DFT results

| Formula | Symmetry | Theory | Remark | Energy of formation [eV/atom] | experiment |
|---|---|---|---|---|---|
| MgAg2Al | Fm-3m, #225 | r²SCAN | - | -0.17 | - |
| AgNO3 | R3m, #160 | GGA-PBE | - | -0.23 | AgNO3 (Pbca): formation enthalpy -124.39 kJ/mol, or -0.25784 eV/atom (298.15 K) |
| BaCO3 | P6_3/mmc, #194 | PBE+D4 | doubtful: it includes the strain energy of another functional's geometry | -2.22 | BaCO3 (witherite, Pnma): formation enthalpy -1219 kJ/mol (298 K) |
| Pb2TiNbO6 | P4/mmm, #123 | r²SCAN | - | -2.42 | - |
| Sc2InAlO6 | R3, #146 | SevenNet-l3i5 (machine-learned potential) | - | -2.86 | - |
| RuRhCo2 | Cm, #8 | TPSS | doubtful: it includes the strain energy of another functional's geometry | 0.11 | - |
| RuCo2TiSi8 | P4/mmm, #123 | SevenNet-l3i5 (machine-learned potential) | - | -0.39 | - |
| GaBAsSb | Pmm2 | PBE+D3(BJ) | - | 0.20 | - |
| Dy2Ru9Fe3P7 | P-6 | GGA-PBE | - | -0.68 | - |
| LiAuTe | Cmcm, #63 | TPSS | doubtful: it includes the strain energy of another functional's geometry | -0.39 | - |
| GaAlNAs | R3m, #160 | MS2 | - | -0.29 | - |
| AlBNP | P-6m2 | PET-OMAD-S+D3(BJ) (machine-learned potential) | - | -0.44 | - |
| ZrPtSe2Te2 | P2/m, #10 | rVV10 | doubtful: it includes the strain energy of another functional's geometry | -0.58 | - |
| Sc2Ga2SbN5 | I-4m2, #119 | SevenNet-l3i5 (machine-learned potential) | - | -0.68 | - |
| MoPdGe2 | P2_1, #4 | PET-OMat-S (machine-learned potential) | - | -0.20 | - |
| SnSiSe4 | Fmm2 | MACE-MPA-0 (machine-learned potential) | - | -0.32 | - |
| Li2GaPTe | P4/mmm, #123 | r²SCAN | - | -0.54 | - |
| Sn2WReS8 | Pmm2 | GGA-PBEsol | doubtful: the cells may differ in a second way, such as a distortion that only some of them made, so their differences needn't come from the stated change | -0.31 | - |
| antiperovskite Cr3GaN | - | DFT-LDA | - | -0.48 | - |
| HfTiO4 | P-4m2 | GGA-PBE | doubtful: it includes the strain energy of another functional's geometry | -3.20 | HfTiO4 (orthorhombic alpha-PbO2 type, disordered, Pbcn): formation enthalpy -2034 kJ/mol (powder, 298 K, oxide-melt solution calorimetry with tabulated oxide enthalpies) |
| ordered GeSe0.5Te0.5 | P4/mmm, #123 | r²SCAN | - | -0.03 | - |
| LaBiSc2O6 | I-42m | MACE-MPA-0 (machine-learned potential) | - | -3.01 | - |
| Ba3Al2In2 | Immm, #71 | r²SCAN | - | -0.42 | - |
| Ni3Sn | Fm-3m | r²SCAN | - | -0.10 | Ni3Sn (P63/mmc): formation enthalpy -93.8 kJ/mol |